DFT (r2SCAN) run on YCuZnGe2 (space group I-4m2) finished: unscreened plasma energy of free electrons = 4.93 eV, least unscreened plasma energy over polarisations = 4.29 eV, lowest plasmon = 15.32 eV, sunlight absorbed by an opaque piece = 43 %, daylight through a 10 nm film = 24 %, width of hyperbolic range = 0.00 eV
DFT (r2SCAN) run on CuAu3Zn2 (space group Cmmm) finished: energy of formation = -0.17 eV/atom
DFT (r2SCAN) run on Ca4GaSi3 (space group Pmm2) finished: elastic constant (C44) = 34.6 GPa, elastic constant (C55) = 41.1 GPa, elastic constant (C66) = 49.7 GPa
r²SCAN+rVV10 run on ordered USe0.5S1.5 (space group R-3m) finished: magnetisation = 0.28 T
DFT (r2SCAN) run on Y4TiRh5 (space group P4/mmm) finished: electrons per atom (filled shells, Y 4d) = 2.0, band centre from the Fermi level (filled shells, Y 4d) = -2.56 eV, electrons per atom (filled shells, Ti 3d) = 2.7, band centre from the Fermi level (filled shells, Ti 3d) = -2.61 eV, electrons per atom (filled shells, Rh 4d) = 8.4, band centre from the Fermi level (filled shells, Rh 4d) = -2.62 eV
DFT (r2SCAN) run on MgAg4 (space group I4/m) finished: energy of formation = -0.10 eV/atom
DFT (r2SCAN) run on GdCu4In (space group F-43m) finished: shear modulus = 54.6 GPa, Young's modulus = 141 GPa, Poisson ratio = 0.29, density = 9.34 g/cm³, hydrostatic bulk modulus = 114 GPa, universal anisotropy index = 0.17
DFT (r2SCAN) run on ZrRh2 (space group Pnma) finished: field gradient Vzz (Zr) = 1.04 ×10²¹ V/m², field gradient's asymmetry (Zr) = 0.17, quadrupole coupling size (Zr) = 4.42 MHz, highest NQR line (Zr) = 1.32 MHz
DFT (r2SCAN) run on Mn5AuS8 (space group F-43m) finished: interband ε2 (3 eV) = 9.7, interband ε2 (5 eV) = 6.2
r²SCAN shifted to the HSE06 gap run on CsInMo2O8 (space group P-3m1) finished: refractive index at long wavelengths = 1.78, electronic permittivity = 3.15, refractive index at 589 nm = 1.81, birefringence at long wavelengths = 0.031, birefringence at 589 nm = 0.033, Abbe number = 33
DFT (r2SCAN) run on Au2Zn3Ga (space group Pmc21) finished: plasma frequency = 5.84 eV, rms Fermi velocity = 8.96 ×10⁵ m/s, resistivity times mean free path = 13.8 ×10⁻¹⁶ Ω m², lowest plasma frequency = 5.18 eV, highest plasma frequency = 6.43 eV, resistivity times mean free path along best axis = 11.6 ×10⁻¹⁶ Ω m²
DFT (r2SCAN) run on La2AgAl3 (space group Cm) finished: interband ε2 (3 eV) = 13, interband ε2 (5 eV) = 7.3
DFT (r2SCAN) run on Au6Sn2Si (space group P2_1/c) finished: resistivity times mean free path along worst axis = 20.0 ×10⁻¹⁶ Ω m²
hybrid DFT (HSE06) run on Cu2ZnGeSe2S2 (space group Pmn2_1) finished: computed band gap = 1.46 eV; vs experimental value: Cu2ZnGeSe2S2 (alloy, I-4): band gap = 1.69 eV (film, external quantum efficiency edge)
DFT (r2SCAN) run on Ti4PN3 (space group P63/mmc) finished: mean Bader charge (Ti) = 1.72 e, mean Bader charge (P) = -1.35 e, mean Bader charge (N) = -1.84 e
DFT (r2SCAN) run on Ba2ScO3Cl (space group P4/nmm) finished: nearest neighbours (Sc–O) = 1.97 Å, nearest neighbours (Ba–O) = 2.63 Å, nearest neighbours (Sc–Cl) = 3.13 Å